Calculated properties

Q: What does PBEsol give for KIrSe2 [R-3m, rhombohedral]?
A: The volume is 22 Å³/atom.

Task: estimate the r2SCAN+rVV10 result for ordered ScNbFeSi0.5Ge1.5 [Cm, monoclinic].
Answer: volume 16 Å³/atom

Experiment gives KAsF6 (R-3) a volume of 14.17 Å³/atom (291 K, diffraction).
Task: estimate the r2SCAN result for KAsF6 [C2/m].
Answer: volume 15 Å³/atom

Task: estimate the r2SCAN result for InAl3P2As2 [Cm].
Answer: volume 23 Å³/atom